First-principles data

We ran r2SCAN on Mg3LiAg2 (P4/mmm) and found that its heat of formation is -0.18 eV atom⁻¹.

We ran PET-MAD-S 1.6 (machine-learned potential) on Zr3VAu2 (No. 8) (remark: doubtful: it relaxed to a cell whose proportions differ from the given one's by over 8%) and found that its heat of formation is -0.28 eV atom⁻¹.

We ran PBEsol on ZrAl2 (No. 141) and found that its heat of formation is -0.53 eV atom⁻¹. In experiments on ZrAl2 (P63/mmc), the formation enthalpy is -169 kJ/mol (give or take 0.023, at 298 K, by solution calorimetry).

When CoAu5 (No. 12) is calculated with r2SCAN, the heat of formation is 0.09 eV atom⁻¹.

When ZrMo2Se8 (No. 164) is calculated with PET-OMat-S+D3(BJ) (machine-learned potential), the heat of formation is -0.25 eV atom⁻¹.

We ran BEEF-vdW on C12H12Cl4CuN2 (No. 2) and found that its heat of formation is -0.22 eV atom⁻¹.

When PbHg2MgTe4 (R3m) is calculated with HSE06, the heat of formation is -0.44 eV atom⁻¹.

We ran vdW-DF3-opt2 on HfNbSe4 (No. 164) and found that its heat of formation is -1.09 eV atom⁻¹.

When Hg6S4SeTe (No. 156) is calculated with PET-OMat-S (machine-learned potential), the heat of formation is -0.12 eV atom⁻¹.

When LiAlZr2O6 (No. 25) is calculated with SevenNet-l3i5+D3(BJ) (machine-learned potential), the heat of formation is -2.80 eV atom⁻¹.

We ran SevenNet-l3i5 (machine-learned potential) on Pt3Ag5 (No. 65) and found that its heat of formation is 0.02 eV atom⁻¹.

When BaCuPO4 (No. 82) is calculated with SevenNet-l3i5 (machine-learned potential), the heat of formation is -2.11 eV atom⁻¹.